DFT results

Crystal  Space group  Method  Result  measured
wurtzite CdSe  -  r²SCAN, of the electrons alone, at long wavelengths  optical birefringence 0.017; refractive index 2.522  size of the birefringence 0.019 (single crystal, positive uniaxial), refractive index 2.45
hexagonal TaCsS3  P63mc, No. 186  r²SCAN+rVV10  electron DOS mass 1.87 mₑ; electron effective mass in the lightest direction 1.42 mₑ; electron effective mass in the heaviest direction 1.79 mₑ; splitting between the lowest and next conduction bands at the conduction band minimum 1.45 eV; hole DOS mass 1.20 mₑ; mh* along the lightest direction 1.20 mₑ  -
orthorhombic Ge4Ir6As4S9  Cmc21, No. 36  DFT-r2SCAN  mean atomic volume 17.2 Å³ per atom  -
SbAs  Pnma  vdW-DF-cx  mean atomic volume 25.7 Å³ per atom  SbAs (R-3m): volume 25.35 Å³/atom (diffraction)
SrHI  P4/nmm  r²SCAN+rVV10  mean atomic volume 25.9 Å³ per atom  volume 26.91 Å³/atom (diffraction)
tetragonal Br2O  I41/amd, No. 141  r²SCAN+rVV10  total magnetic moment per atom 0.00 μB per atom  -
trigonal Tl2SiF6  P-3m1, No. 164  r²SCAN+rVV10  elastic shear modulus 12.2 GPa; Young modulus 33.1 GPa  -
trigonal GaGeSe  P-3m1, No. 164  r²SCAN+rVV10  mean atomic volume 24.0 Å³ per atom  -